DFT results

At the MACE-MPA-0 (machine-learned potential) level, HfZrSiO6 (#156) (remark: without LO-TO splitting) shows a highest optical phonon frequency at Γ of 794 cm^-1.
According to PBEsol, ScTaO4 (#65) (under biaxial strain of -1% in the (100) plane) has a static ε_r of 50.
According to PBEsol, MnSiN2 (#33) has a largest local magnetic moment (spin contribution) of 3.469 μ_B.
At the PBEsol level, Hg2TeS (R-3m) shows a lattice parameter a of 4.030 Å, a c of 20.28 Å, a calculated density of 9.795 g/cm3 and a nearest-neighbor distance averaged over all atoms of 2.830 Å.
At the PET-OMat-S (machine-learned potential) level, AlCo6InN2 (P4/mmm) shows an atomic volume of 11 Å³ per atom.
According to r2SCAN, GeSb2S2Te2 (Cm) (remark: doubtful: the gap is so narrow that the bands may be crossed or inverted) has a calculated lowest direct bandgap of 0.191 eV.
At the PBEsol level, SiSe2 (#152) (under biaxial strain of +1% in the (0001) plane) shows a perpendicular strain ε_⊥ along the (0001) normal of -0.201 %.
According to PW91, RuRhCo2 (#123) has a DOS within ~0.2 eV of E_F of 1.339 states/eV per atom, a mean magnitude of the group velocity on the Fermi surface of 3.678 10⁵ m/s, a degree of spin polarisation around E_F of -5.03 % and a largest local magnetic moment (spin contribution) of 0.943 μ_B.
At the PBEsol+SOC level, a sheet of InGaS2 (+3% biaxial strain in its plane) (remark: doubtful) shows a valence band maximum below the vacuum level of 6.3 eV.
According to B3LYP, ZnSnO3 (#62) has a calculated electronic band gap of 3.3 eV. In the lab, ZnSnO3 (R-3) shows a band gap of 3.7 eV (powder, optical absorption).
According to SevenNet-0 (machine-learned potential), Ni2GeSi (#26) has an atomic volume of 13 Å³ per atom.
At the PBE level, TaNbP2 (#156) shows a mean magnitude of the group velocity on the Fermi surface of 2.227 10⁵ m/s.
According to AM05, Li2SnBr4Cl2 (#139) has a lowest Γ-point phonon frequency excluding acoustic modes (imaginary reported as negative) of -167.2 cm^-1.
At the PBE+D2 level, AlB5Sb6 (Amm2) (remark: doubtful: it includes the strain energy of another functional's geometry) shows a formation enthalpy of 0.9 eV per atom.
At the Stillinger-Weber (force field) level, Cd2SSe (#156) shows an atomic volume of 26 Å³ per atom.
At the rev-vdW-DF2 level, In6Sb5N (#157) shows a DOS within ~0.4 eV of E_F of 0.107 states/eV per atom.